CeScSi-type GeTbTi | r2SCAN | bulk modulus: 91 GPa
CuFe (P4/mmm, No. 123) | r2SCAN | bulk modulus: 163 GPa
thortveitite-type manganese pyrophosphate | r2SCAN+U | bulk modulus: 126 GPa
MnNi6Al (Fm-3m) | r2SCAN | bulk modulus: 192 GPa
triclinic magnesium pyroborate | r2SCAN | bulk modulus: 129 GPa
B<sub>2</sub>GaTa<sub>5</sub> (I4/mcm, No. 140) | r2SCAN | bulk modulus: 236 GPa
Mn<sub>2</sub>NZn (Cmcm, No. 63) | r2SCAN | bulk modulus: 104 GPa
Al<sub>2</sub>Se<sub>4</sub>Sr (Fddd, No. 70) | r2SCAN | bulk modulus: 37 GPa
S<sub>5</sub>Sc<sub>6</sub> (C2/m, No. 12) | PBEsol | bulk modulus: 97 GPa
Fe5AlSi4 (P212121) | r2SCAN | bulk modulus: 195 GPa
Bi<sub>4</sub>Fe<sub>3</sub>MnO<sub>12</sub> (P1, No. 1) | r2SCAN+U | bulk modulus: 67 GPa
Fe<sub>2</sub>O<sub>7</sub>Sr<sub>3</sub> (I4/mmm, No. 139) | r2SCAN | bulk modulus: 141 GPa
chalcopyrite cadmium tin phosphide (I-42d, No. 122) | r2SCAN+rVV10 | bulk modulus: 68 GPa
AcAs (Fm-3m, No. 225) | r2SCAN | bulk modulus: 64 GPa
ordered GeTe<sub>0.5</sub>Se<sub>0.5</sub> (Pm, No. 6) | r2SCAN+rVV10 | bulk modulus: 38 GPa [lab value: GeTe0.5Se0.5 (alloy, R3m): bulk modulus = 43 GPa (synchrotron powder XRD in a diamond anvil cell)]
Al<sub>3</sub>Fe<sub>4</sub> (I4/mmm, No. 139) | r2SCAN | bulk modulus: 142 GPa
As<sub>2</sub>CoMn<sub>2</sub>Rh (Pm, No. 6) | r2SCAN | bulk modulus: 120 GPa
GeLiMgPt (F-43m, No. 216) | r2SCAN | bulk modulus: 101 GPa
AgAu<sub>3</sub>In (P2<sub>1</sub>/m, No. 11) | r2SCAN | bulk modulus: 116 GPa
Ni<sub>2</sub>TiO<sub>4</sub> (nickel orthotitanate) (Fd-3m, No. 227) | r2SCAN+U | bulk modulus: 196 GPa
MgRh<sub>2</sub>Sn (Fm-3m, No. 225) | r2SCAN | bulk modulus: 166 GPa
Ba<sub>2</sub>O<sub>6</sub>SeSr (Fm-3m, No. 225) | r2SCAN+rVV10 | bulk modulus: 121 GPa
Cr5B3 (I4/mcm) | r2SCAN | bulk modulus: 311 GPa
N<sub>3</sub>TaZr (Pnma, No. 62) | r2SCAN | bulk modulus: 265 GPa